Within DFT-PBEsol, rhombohedral Pd4Ni3 (#166) is found to have a volume of 13.0 Å³ per atom.
monoclinic ordered Ga1.5Al0.5O3 (#8) (ε_[001] = +1%, uniaxial) was studied in DFT-PBEsol, where its volume equals 10.3 Å³ per atom.
rhombohedral ordered WSe0.25S1.75 (#160) (biaxially strained by -0.5% in the (0001) plane) was studied in PBE+D3(BJ), where its volume equals 17.6 Å³ per atom.
B2 ScAg was studied in optB86b-vdW, where its volume equals 19.7 Å³ per atom. In experiments on ScAg (Pm-3m), the volume is 19.86 Å³/atom (diffraction).
Within SevenNet-l3i5 (machine-learned potential), tetragonal TiNiCu2Al8 (#89) is found to have a volume of 15.5 Å³ per atom.
monoclinic BaSrHfTiO6 (#8) was studied in DFT-r2SCAN, where its volume equals 13.2 Å³ per atom.
Within DFT-PBEsol, monoclinic ordered In0.75Ga0.25P (#8) (ε_[001] = +1%, uniaxial) is found to have a volume of 24.1 Å³ per atom.
ZrSiO4 (Pmmm) (at 5 GPa) was studied in DFT-PBEsol, where its volume equals 10.3 Å³ per atom. When ZrSiO4 (I41/amd) at ambient pressure is measured, the volume is 10.88 Å³/atom (diffraction).
tetragonal MnCoNi6 (#123) (ε_[001] = +1%, uniaxial) was studied in MACE-MPA-0 (machine-learned potential), where its volume equals 11.3 Å³ per atom.
cubic InAs (#216) (ε_[001] = +1%, uniaxial) was studied in PBE+D3(BJ)+SOC, where its volume equals 29.2 Å³ per atom. In the lab, unstrained InAs (F-43m) shows a volume of 27.79 Å³/atom (diffraction).
KRbCu2O3 (R-3m) (at 3 GPa) was studied in PET-OMat-S (machine-learned potential), where its volume equals 21.0 Å³ per atom.
Within DFT-PBE, CsCl-type YZn is found to have a volume of 22.9 Å³ per atom. When it is measured, the volume is 22.56 Å³/atom (diffraction).
Cr3ZnInO8 (P63mc) was studied in PBE+U, where its volume equals 11.5 Å³ per atom.
Within PET-OMat-S (machine-learned potential), trigonal KPtS6I (#163) is found to have a volume of 28.5 Å³ per atom.
Within CHGNet 0.3.0 (machine-learned potential), trigonal HfGe2SiO8 (#143) (biaxially strained by -1.2% in the (0001) plane) is found to have a volume of 19.0 Å³ per atom.
tetragonal Co2NiSi6 (#139) (biaxially strained by +1.6% in the (110) plane) was studied in PET-OMAD-S (machine-learned potential), where its volume equals 12.8 Å³ per atom.
Within MACE-MPA-0 (machine-learned potential), monoclinic Ga4HfO8 (#12) is found to have a volume of 12.2 Å³ per atom.
Within r2SCAN+rVV10, rock-salt CsF (Fm-3m) (at 4 GPa) is found to have a volume of 23.8 Å³ per atom. Experimentally, CsF (Fm-3m) at ambient pressure has a volume of 27.11 Å³/atom (diffraction).
rhombohedral CdZn3S2Se2 (#160) (biaxially strained by -1.2% in the (11-20) plane) was studied in MACE-MPA-0 (machine-learned potential), where its volume equals 23.1 Å³ per atom.
TiZr2O6 (P-3m1) was studied in DFT-r2SCAN, where its volume equals 10.4 Å³ per atom.
Within PET-OMAD-S (machine-learned potential), hcp Mg (biaxially strained by +1.5% in the (10-10) plane) is found to have a volume of 22.8 Å³ per atom. Experimentally, unstrained Mg (P63/mmc) has a volume of 23.79 Å³/atom (diffraction).
Within PET-OMat-S (machine-learned potential), Fe2Co (Fmmm) (-1.5% biaxial strain in the (010) plane) is found to have a volume of 11.2 Å³ per atom.
Within PBE+D3(BJ), trigonal SnPtSe4 (#164) (ε_[11-20] = +1.5%, uniaxial) is found to have a volume of 22.6 Å³ per atom.
Within GFN1-xTB (tight binding), zinc-blende AlP (#216) (ε_[110] = +0.8%, uniaxial) is found to have a volume of 21.6 Å³ per atom.
monoclinic ordered Al1.5In0.5O3 (#7) was studied in SevenNet-0+D3(BJ) (machine-learned potential), where its volume equals 9.2 Å³ per atom.
cubic perovskite YAlO3 (#221) was studied in DFT-PBE, where its volume equals 10.3 Å³ per atom. Measurements on YAlO3 (P63/mmc) find a volume of 12.34 Å³/atom (diffraction).
Within DFT-PBEsol, triclinic Li2H6SeSO10 (#1) (biaxially strained by +0.8% in the (010) plane) is found to have a volume of 10.0 Å³ per atom.
cubic Ni2Zn3Si (#227) (9 GPa) was studied in MACE-MPA-0 (machine-learned potential), where its volume equals 12.1 Å³ per atom.
Within TPSS, tetragonal ordered Ga0.4Al0.6Sb (#119) (6 GPa) is found to have a volume of 27.0 Å³ per atom.
tetragonal La2FeCoSi2 (#115) (biaxially strained by -1.5% in the (001) plane) was studied in PET-OMat-S (machine-learned potential), where its volume equals 19.5 Å³ per atom.
Within r2SCAN+D3(BJ), monoclinic W3NbS4Te4 (#6) is found to have a volume of 22.5 Å³ per atom.
monoclinic AuGaPAs (#6) was studied in PET-MAD-S 1.6 (machine-learned potential), where its volume equals 21.9 Å³ per atom.